DFT results

NaPoSeS (P2/c), 2 + 2 superlattice
functional: DFT (r2SCAN)
crystal density: 5.609 g/cm^3
average nearest-neighbour interatomic distance: 2.821 Å
length of lattice vector a: 7.171 Å
lattice constant b: 8.339 Å
unit-cell parameter c: 7.167 Å
conventional-cell β: 108.6 °

In4AgNi (P4/nbm, No. 125), superlattice, 1/1 stacking
functional: DFT (r2SCAN)
crystal density: 8.514 g/cm^3
average nearest-neighbour interatomic distance: 2.790 Å
length of lattice vector a: 6.613 Å
unit-cell parameter c: 5.581 Å
average distance from Ag to its 10 nearest neighbors: 2.870 Å
average distance from Ni to its 10 nearest neighbors: 2.790 Å

RuNiNb2 (Pmmm, No. 47), superlattice, 3/3 stacking
functional: DFT (r2SCAN)
crystal density: 9.621 g/cm^3
average nearest-neighbour interatomic distance: 2.671 Å
length of lattice vector a: 3.615 Å
lattice constant b: 4.032 Å
unit-cell parameter c: 12.28 Å
average distance from Ru to its 14 nearest neighbors: 2.928 Å

SnInCu6 (P4/mmm, No. 123), superlattice, 1/1 stacking
functional: DFT (r2SCAN)
crystal density: 9.182 g/cm^3
average nearest-neighbour interatomic distance: 2.683 Å
length of lattice vector a: 3.860 Å
unit-cell parameter c: 7.463 Å
average distance from Sn to its 12 nearest neighbors: 2.697 Å
average distance from In to its 12 nearest neighbors: 2.701 Å

PbSnBa2O6 (P4/mmm, No. 123), superlattice, 2/2 stacking
functional: DFT (r2SCAN)
crystal density: 7.740 g/cm^3
average nearest-neighbour interatomic distance: 2.260 Å
length of lattice vector a: 4.211 Å
unit-cell parameter c: 16.86 Å
average distance from Sn to its 6 nearest neighbors: 2.083 Å
average distance from Pb to its 6 nearest neighbors: 2.129 Å

chalcopyrite copper aluminum disulfide
functional: hybrid DFT (HSE06)
crystal density: 3.444 g/cm^3
average nearest-neighbour interatomic distance: 2.279 Å
length of lattice vector a: 5.338 Å
unit-cell parameter c: 10.47 Å
average distance from Al to its 4 nearest neighbors: 2.260 Å
expt.: density = 3.47 g/cm³ (chalcopyrite), a = 5.323 Å

AlSiSb (P3m1, No. 156)
functional: hybrid DFT (HSE06)
crystal density: 3.748 g/cm^3
average nearest-neighbour interatomic distance: 2.541 Å
length of lattice vector a: 4.173 Å
unit-cell parameter c: 10.39 Å
average distance from Sb to its 4 nearest neighbors: 2.612 Å

dimolybdenum carbide (P-3m1, No. 164)
functional: DFT (r2SCAN)
crystal density: 9.038 g/cm^3
average nearest-neighbour interatomic distance: 2.111 Å
length of lattice vector a: 3.052 Å
unit-cell parameter c: 4.644 Å
average distance from Mo to its 3 nearest neighbors: 2.111 Å
expt.: density = 9.06 g/cm³ (Mo2C type, hexagonal, x-ray), a = 3.002, c = 4.729 Å (Mo2C type, pseudohexagonal)

NbTaSc2N4 (R3m, No. 160), superlattice, 2/2 stacking
functional: DFT (r2SCAN)
crystal density: 7.975 g/cm^3
average nearest-neighbour interatomic distance: 2.192 Å
length of lattice vector a: 3.052 Å
unit-cell parameter c: 65.01 Å
average distance from Nb to its 6 nearest neighbors: 2.223 Å
average distance from Ta to its 6 nearest neighbors: 2.218 Å

WIr2Pt2 (P4/m), 1 + 1 superlattice
functional: DFT (r2SCAN)
crystal density: 21.33 g/cm^3
average nearest-neighbour interatomic distance: 2.709 Å
length of lattice vector a: 6.188 Å
unit-cell parameter c: 3.897 Å
average distance from Pt to its 12 nearest neighbors: 2.770 Å
average distance from Ir to its 12 nearest neighbors: 2.765 Å

Al2Cu2Ni2ZrHf (P-3m1, No. 164), superlattice, 2/2 stacking
functional: DFT (r2SCAN)
crystal density: 8.001 g/cm^3
average nearest-neighbour interatomic distance: 2.507 Å
length of lattice vector a: 4.128 Å
unit-cell parameter c: 15.98 Å
average distance from Zr to its 14 nearest neighbors: 2.891 Å
average distance from Hf to its 14 nearest neighbors: 2.875 Å

CaPt2BiSb (P21/m)
functional: DFT (r2SCAN)
crystal density: 10.60 g/cm^3
average nearest-neighbour interatomic distance: 2.750 Å
length of lattice vector a: 4.990 Å
lattice constant b: 4.575 Å
unit-cell parameter c: 10.56 Å
conventional-cell β: 98.72 °

W2IrPt5 (Amm2)
functional: DFT (r2SCAN)
crystal density: 20.95 g/cm^3
average nearest-neighbour interatomic distance: 2.699 Å
length of lattice vector a: 4.599 Å
lattice constant b: 5.503 Å
unit-cell parameter c: 9.616 Å
average distance from W to its 12 nearest neighbors: 2.769 Å

SnHf3N (Cmcm, No. 63)
functional: DFT (r2SCAN)
crystal density: 12.69 g/cm^3
average nearest-neighbour interatomic distance: 2.387 Å
length of lattice vector a: 3.358 Å
lattice constant b: 11.77 Å
unit-cell parameter c: 8.851 Å
average distance from Sn to its 8 nearest neighbors: 2.943 Å

Sc4Fe4Si3Ge (Pm)
functional: DFT (r2SCAN)
remark: doubtful: a missing or small moment may come from starting with too little spin, or none
crystal density: 5.282 g/cm^3
average nearest-neighbour interatomic distance: 2.439 Å
length of lattice vector a: 6.547 Å
lattice constant b: 4.043 Å
unit-cell parameter c: 6.651 Å
average distance from Fe to its 4 nearest neighbors: 2.353 Å

Nb4Te4SeS (P2/m), 2 + 2 superlattice
functional: DFT (r2SCAN)
crystal density: 7.086 g/cm^3
average nearest-neighbour interatomic distance: 2.661 Å
length of lattice vector a: 10.34 Å
lattice constant b: 3.496 Å
unit-cell parameter c: 13.10 Å
conventional-cell β: 100.6 °